hybrid DFT (HSE06) predicts that a (010) film of AlBN2 (about 10 Å thick (on the ordered crystal's own axes)) has a conduction band minimum below the vacuum level of 2.78 eV. rVV10 gives Hf3Zr2TiC3N3 [P31m, No. 157] (remark: doubtful: it includes the strain energy of another functional's geometry) a formation energy per atom of -1.17 eV per atom. DFT (PBEsol) predicts that a (100)-oriented CoPtGeSi surface [P21, No. 4] (14.4 Å thick film) (remark: doubtful: it includes the strain energy of another functional's geometry) has a surface energy γ of 0.97 J m-2. DFT (LDA) predicts that a (010)-oriented Ge2SiN4 surface [P21/m, No. 11] (6.1 Å thick film) has an E_vac − E_VBM of 6.29 eV. DFT (r2SCAN) predicts that a V_B[0] center in CaB3C3 [R3m, No. 160] (pure-element reservoirs, 28-atom supercell) has an energy of formation of 1.28 eV. hybrid DFT (HSE06) predicts that a two-dimensional (2D) nanosheet of Cr3AlO4Cl4 has a calculated maximum gap around the Fermi energy of 3.604 eV, a calculated highest occupied to lowest unoccupied eigenvalue gap of 3.604 eV and a largest local spin magnetic moment μ_spin of 2.933 Bohr magnetons. PET-OMat-S (machine-learned potential) predicts that In2GaAlSeS5 [P1] has a formation energy per atom of -0.60 eV per atom. vdW-DF-cx gives a (110)-oriented thorium silicate surface [I41/amd, No. 141] (12.6 Å thick film) an E_vac − E_VBM of 7.12 eV. DFT (r2SCAN) predicts that a two-dimensional (2D) nanosheet of boron nitride [Fmm2, No. 42] (2-layer-thick film) has a conduction band minimum below the vacuum level of 1.28 eV. Measurements on BN (cubic, F-43m) find an electron affinity of -0.3 eV. r2SCAN+rVV10 predicts that a (100)-oriented Ti2CSi surface [Pmn21, No. 31] (7.5 Å thick film) has a work function of 3.83 eV. HSE06@PBE gives a (100)-oriented Mg3SSe2 surface [I-4m2, No. 119] (8.3 Å thick film) an E_vac − E_VBM of 6.92 eV. DFT (PBE) gives the (110) surface of RhPt [P4/mmm] (5.8 Å film) (remark: doubtful: it includes the strain energy of another functional's geometry) a surface energy γ of 2.13 J m-2. SevenNet-0 (machine-learned potential) gives Cd3Sb2P4 [P-43m] a formation energy per atom of 0.19 eV per atom. DFT (LDA) gives a (001)-oriented PdAuSn6Bi2 surface [P2, No. 3] (11.7 Å thick film) (remark: doubtful: it includes the strain energy of another functional's geometry) a surface energy γ of 0.55 J m-2. revPBE gives a (001) surface slab of lead selenide (about 9 Å thick, with magnesium in place of the outermost lead) an E_vac − E_VBM of 4.95 eV. DFT (PBE) gives a (100) surface slab of ordered AlP0.6As0.4 (~8 Å slab cut parallel to the {110} planes of the cubic parent structure) a calculated VBM–CBM gap of 1.35 eV. hybrid DFT (HSE06) predicts that cadmium chromium selenide spinel has a calculated maximum gap around the Fermi energy of 1.262 eV, a calculated highest occupied to lowest unoccupied eigenvalue gap of 1.262 eV and a largest local spin magnetic moment μ_spin of 3.172 Bohr magnetons. When it is measured, the band gap is 1.3 eV (300 K). DFT (LDA) gives a (101)-oriented ThCr2Si2-type BaRh2As2 surface [I4/mmm, No. 139] (7.7 Å thick film) an average DOS within approximately ±0.2 eV of the Fermi level of 0.327 states/eV per atom. hybrid DFT (HSE06) predicts that the (001) surface of rutile TiO2 [P42/mnm] (4.4 Å film) has an E_vac − E_VBM of 6.33 eV. When it is measured, the ionisation energy is 7.36 eV (single crystal, (001) face, photoelectron spectroscopy). DFT (PBEsol) predicts that the (110) surface of tetragonal GeS2 [I-42d] (7.9 Å film) has an E_vac − E_VBM of 6.61 eV. CHGNet 0.3.0 (machine-learned potential) gives a (001)-oriented Hf2S3O surface [P21, No. 4] (19.7 Å thick film) a surface energy γ of 0.56 J m-2. DFT (PBE) gives Sc2AlGaN4 [Cm, No. 8] a calculated VBM–CBM gap of 1.02 eV. RPBE predicts that a (010)-oriented PbZnS2 surface [Cm, No. 8] (3.8 Å thick film) (remark: doubtful: the cells may differ in a second way, such as a distortion that only some of them made, so their differences needn't come from the stated change) has a conduction band minimum below the vacuum level of 2.77 eV. DFT (PBEsol) gives vanadium replacing Si (site 1 of 2) in GeSi2N4 [P21/m, No. 11] (1 in every 8 substituted) a net spin magnetisation per cell of 1 Bohr magnetons and a largest local spin magnetic moment μ_spin of 0.875 Bohr magnetons.